Simulation summary

With r²SCAN, we obtain for CaCo₂Si₃ in Cmcm a formation energy per atom of -0.51 eV atom⁻¹. With HSE, we obtain for rutile GeO₂ in P4₂/mnm a formation energy per atom of -1.70 eV atom⁻¹. As measured, it has a formation enthalpy of -580.1 kJ/mol, or -2.004 eV/atom (298.15 K). With r2SCAN+U, we obtain for Sr₇Cu₈MgO₁₆ in Cm a formation energy per atom of -1.92 eV atom⁻¹. With HSEsol, we obtain for Pb₇Ga₁₆SnTe₁₆Se₁₆ in C2 a formation energy per atom of -0.53 eV atom⁻¹. With r²SCAN, we obtain for Lu₁₂RuTa₃O₂₈ in C2 a formation energy per atom of -3.50 eV atom⁻¹. With r2SCAN+rVV10, we obtain for MgPt7Si2 in I4/mmm a formation energy per atom of -0.71 eV atom⁻¹. Calculations on TmFe4Si2 in Pnnm (no spin) with r²SCAN yield a formation energy per atom of -0.13 eV atom⁻¹. Calculations on PbPt2O6 in P-31m with r²SCAN yield a formation energy per atom of -0.73 eV atom⁻¹. Calculations on KAg2SbS4 in I-42m with HSE yield a formation energy per atom of -0.47 eV atom⁻¹. Calculations on Hf₃N₂ in P6₃mc with r2SCAN+rVV10 yield a formation energy per atom of -1.63 eV atom⁻¹. With r2SCAN+rVV10, we obtain for RuMo₇Se₁₆ in P1 a formation energy per atom of -0.65 eV atom⁻¹. With r²SCAN, we obtain for HfIrSn in P-62m a formation energy per atom of -0.75 eV atom⁻¹. Calculations on Li₂Mg₃Si₂ in P2/m with r²SCAN yield a formation energy per atom of -0.24 eV atom⁻¹. Calculations on BaIrO₃ in C2/c with r2SCAN+rVV10 yield a formation energy per atom of -1.85 eV atom⁻¹. With r²SCAN, we obtain for AgZnPO4 in P21/c a formation energy per atom of -1.80 eV atom⁻¹. Calculations on InSbSe in Pnma with r2SCAN+rVV10 yield a formation energy per atom of -0.46 eV atom⁻¹. Calculations on A15 Nb₃Sn in Pm-3n with LDA yield a formation energy per atom of -0.21 eV atom⁻¹. Experiment gives NbSn0.3333 (alloy, Pm-3n) a formation enthalpy of -0.1678 eV/atom (298 K, Knudsen effusion mass spectrometry at high temperature). With r²SCAN, we obtain for SrPtSn in Pnma a formation energy per atom of -0.94 eV atom⁻¹. Calculations on MgFeIr in Imma with r²SCAN yield a formation energy per atom of -0.24 eV atom⁻¹. With r²SCAN, we obtain for Heusler Pd2MnSb in Fm-3m a formation energy per atom of -0.45 eV atom⁻¹. Calculations on CdUF6 in Fm-3m with r2SCAN+rVV10 yield a formation energy per atom of -3.35 eV atom⁻¹. With r²SCAN, we obtain for Hf₃N₄ in Cmcm a formation energy per atom of -1.85 eV atom⁻¹. Calculations on Mo₇TcS₁₆ in Amm2 with r2SCAN+rVV10 yield a formation energy per atom of -0.93 eV atom⁻¹. Calculations on Sr₁₇MnCu₁₈P₁₈ in P3m1 with r²SCAN yield a formation energy per atom of -0.91 eV atom⁻¹. Calculations on OsSbTe in P2₁/c with HSE yield a formation energy per atom of -0.23 eV atom⁻¹. With r2SCAN+rVV10, we obtain for Mg₂CdTe₃ in Cmc2₁ a formation energy per atom of -0.86 eV atom⁻¹. Calculations on BaSc₂Te₄ in Pnma with r2SCAN+rVV10 yield a formation energy per atom of -1.67 eV atom⁻¹. With GGA-PBEsol, we obtain for Sc₄HfN₄ in I4/m a formation energy per atom of -1.84 eV atom⁻¹. With PBE0, we obtain for CuAl₇W₁₂O₄₈ in P1 a formation energy per atom of -2.33 eV atom⁻¹. Calculations on CdZn₃Te₄ in I-42m with HSE06+D3 yield a formation energy per atom of -0.51 eV atom⁻¹. With r²SCAN, we obtain for SmAuGe in P63mc a formation energy per atom of -0.94 eV atom⁻¹. Calculations on CdZr₄N₃ in P6₃/mmc with r²SCAN yield a formation energy per atom of -1.50 eV atom⁻¹.